Calculated properties

r2SCAN+D3(BJ)-ATM+SOC gives SnTeHBr (space group R3m) an enthalpy of formation of -0.02 eV atom⁻¹.
HSE06+D3(BJ) predicts that WNbSSe3 (space group P3m1) (under 4 GPa) has an atomic volume of 18.1 Å3/atom.
vdW-DF3-opt2 gives ZnCu2GeTe4 (space group I-4) (+2% [100] uniaxial strain) (remark: without LO-TO splitting) a highest-frequency Γ mode without LO–TO splitting of 207 cm⁻¹.
PBEsol gives Pd2CoAuAs2 (space group P-4m2) an atomic volume of 15.4 Å3/atom.
LDA (VWN) predicts that B2 MnNi has a net magnetization of 2.16 μB/atom.
r2SCAN gives Ga5In2Sb7 (space group R3m) an enthalpy of formation of -0.21 eV atom⁻¹.
PET-MAD-S 1.6 (machine-learned potential) gives Tl2H2I3Br (space group Fmm2) (+1% biaxial strain parallel to (001), zero out-of-plane strain) an energy relative to the unstrained structure of 0.622 meV atom⁻¹ and a mean in-plane stress (negative in compression) of 0.300 GPa.
PBEsol predicts that FeCa2O3 (space group Immm) (with the lattice vectors of Sr2FeO3) has a lowest ω_opt(Γ) (< 0 if imaginary) of 73.33 cm⁻¹.
PBEsol predicts that ZrNi5As (space group P4/mmm) has a ρ(300 K) of 35.9 micro-ohm cm.
PET-OMat-S (machine-learned potential) predicts that Mg2ZrCu (space group I4/mmm) has a lowest ω_opt(Γ) (< 0 if imaginary) of 68.74 cm⁻¹.
HSE06 gives SnK2GeTe4 (space group Fmm2) (remark: doubtful) a harmonic mean of the directional hole effective masses of 1.024 m_0.
PBEsol predicts that LiInS2 (space group P3m1) (remark: without LO-TO splitting) has a highest-frequency Γ mode without LO–TO splitting of 391 cm⁻¹. Experimentally, LiInS2 (Pna21) has a highest zone-centre phonon of 400.4 cm⁻¹ (single crystal, polarized infrared reflectivity fit).
PBEsol on HSE06 bands + SOC gives wurtzite ZnTe (space group P63mc) a one-third of the trace of the electron mobility tensor at 300 K of 1200 cm²/Vs, a 300 K electron mobility parallel to the basal plane of 1121 cm²/Vs, a μ_e,∥c (300 K) of 1356 cm²/Vs, a μ_h (300 K, directional average) of 149.6 cm²/Vs, a hole mobility perpendicular to the c axis at 300 K of 178.5 cm²/Vs and a mobility of holes in the c direction at 300 K of 91.55 cm²/Vs. In experiments on ZnTe (F-43m), the electron mobility is 330 cm²/(V s) (300 K, highest reported), the hole mobility is 100 cm²/(V s) (298 K) and the hole mobility is 0.01 m²/(V s), or 100 cm²/(V s) (300 K, p-type). In experiments on ZnTe (sphalerite, F-43m), the electron mobility is 340 cm²/(V s) (298 K). In experiments on ZnTe (zinc blende, F-43m), the hole mobility is 100 cm²/(V s) (approximate). In experiments on ZnTe (zincblende, F-43m), the electron mobility is 350 cm²/(V s) (298 K).
PET-OMat-S (machine-learned potential) predicts that BiZnHf (space group I4/mmm) (with the lattice vectors of TiZnBi) has a lowest ω_opt(Γ) (< 0 if imaginary) of 62.37 cm⁻¹.
PBEsol predicts that MgZnS2 (space group I-42d) has a mean high-frequency relative permittivity of 4.982, a zero-frequency electronic refractive index (directional average) of 2.232 and a birefringence Δn (n_e − n_o) of 0.018.
PET-MAD-S 1.6 (machine-learned potential) predicts that Mo2MgS4 (space group Fd-3m) (remark: without LO-TO splitting) has a highest-frequency Γ mode without LO–TO splitting of 442 cm⁻¹.